Simulation summary

DFT-LDA run on Pb₂Si₄CGe₅ (space group #156) finished: near-Fermi-level density of states (DOS, window half-width ≈ 0.4 eV) = 0.378 states/eV per atom
SevenNet-l3i5 (machine-learned potential) run on Mn₂Ir₄HgGe (space group #166) finished: mean atomic volume = 15 Å³ per atom
GGA-PBEsol run on PdPtOTe (space group #25) finished: mean atomic volume = 19 Å³ per atom
PET-OMat-S (machine-learned potential) run on HfW₅N₆ (space group #12) finished: formation energy from the elements = -0.2 eV atom⁻¹
GGA-PBEsol run on fcc titanium finished: mean atomic volume = 17 Å³ per atom [expt.: Ti (P63/mmc): volume 17.64 Å³/atom (diffraction)]
HSE03 run on fluorite PrO₂ (space group #225), at a pressure of 12 GPa finished: largest on-site spin moment = 1.218 μ_B [expt.: PrO2 (Fm-3m) at ambient pressure: ordered moment 0.6 μB (for Pr, low temperature, approximate value)]
GGA-PBE run on Ga₂NP (space group #160), -1.6% [0001] uniaxial strain finished: near-Fermi-level density of states (DOS, window half-width ≈ 0.2 eV) = 0.062 states/eV per atom
PET-MAD-S 1.6 (machine-learned potential) run on Al4NPSb2 (space group R3m) finished: mean atomic volume = 22 Å³ per atom
revTPSS run on MgPbS₂ (space group #123) (remark: doubtful: it includes the strain energy of another functional's geometry) finished: formation energy from the elements = -0.9 eV atom⁻¹
EAM (force field) run on PtAu (space group R-3m), +1.6% biaxial strain in the (0001) plane finished: E_strain = 6.768 meV atom⁻¹, average in-plane normal stress (+ tensile, − compressive) = 3.827 GPa
DFT-LDA run on Sr₃CdF₈ (space group #221) finished: reciprocal of the direction-averaged inverse hole effective mass = 3.723 mₑ
PET-MAD-S 1.6 (machine-learned potential) run on PdPtSe₂ (space group #12) (remark: doubtful: it includes the strain energy of another functional's geometry) finished: formation energy from the elements = -0.3 eV atom⁻¹
PBE+D3(BJ) run on Al₂S₂Se (space group #164) finished: reciprocal of the direction-averaged inverse hole effective mass = 0.628 mₑ, polycrystalline shear modulus in the Voigt-Reuss-Hill approximation = 20.43 GPa, E_VRH = 51.74 GPa, elastic constant C11 = 117.5 GPa, elastic constant C12 = 32.55 GPa
GGA-PBEsol run on V₂SeS (space group #59), +0.8% equibiaxial strain in (010) finished: cell parameter a = 3.234 angstrom, b lattice parameter = 6.099 angstrom, unit-cell parameter c = 5.769 angstrom, crystal density = 6.214 g cm⁻³, mean NN distance = 2.350 angstrom, shortest S–neighbor distance in the first coordination shell = 2.284 angstrom
GGA-PBEsol run on VNbCSi (space group R3m) finished: mean atomic volume = 13 Å³ per atom
GGA-PBE run on niobium dioxide (space group #141), (001) plane strained biaxially by -1.5%, remaining dimensions unchanged finished: near-Fermi-level density of states (DOS, window half-width ≈ 0.2 eV) = 0.234 states/eV per atom, E_strain = 12.55 meV atom⁻¹, average in-plane normal stress (+ tensile, − compressive) = -11.39 GPa
PET-MAD-S 1.6 (machine-learned potential) run on PtPdSi2 (space group Pmc21), +2% uniaxial strain along [001], other dimensions held finished: E_strain = 4.133 meV atom⁻¹, uniaxial stress σ (positive in tension) = 4.368 GPa
GGA-PBEsol run on SnTi₃O₈ (space group #65) finished: calculated direct gap E_g,dir = 1.670 eV
GGA-PBEsol run on Ba₂ZrTiO₆ (space group #225), +1.6% equibiaxial strain in (110) finished: mean high-frequency relative permittivity = 5.703, static refractive index n(0) averaged over directions = 2.388
PBE+D3(BJ) run on Ta₃NbS₈ (space group #25), +1% equibiaxial strain in (010) (remark: doubtful) finished: near-Fermi-level density of states (DOS, window half-width ≈ 0.4 eV) = 0.632 states/eV per atom
rev-vdW-DF2 run on B2Te5 (space group I4/m) finished: elastic constant C13 = 12.83 GPa, elastic constant C33 = 112.8 GPa, elastic constant C44 = 23.51 GPa, Voigt-Reuss-Hill Poisson ratio ν_VRH = 0.159, longitudinal wave velocity of the polycrystalline aggregate = 3.297 km s⁻¹, shear sound speed (polycrystalline) = 2.099 km s⁻¹
GGA-PBE run on SnSi₄Ge₅ (space group #8), +4.5% [001] uniaxial strain finished: maximum first-shell bond length around silicon = 2.519 angstrom, avg. transverse strain ε_T = -0.587 %
PET-OMat-S (machine-learned potential) run on CdZn₂SeTe₂ (space group #8), -2.4% equibiaxial strain in (010) finished: mean atomic volume = 29 Å³ per atom
PBE+D3(BJ) run on NbReS₃Te (space group #156) finished: mean atomic volume = 19 Å³ per atom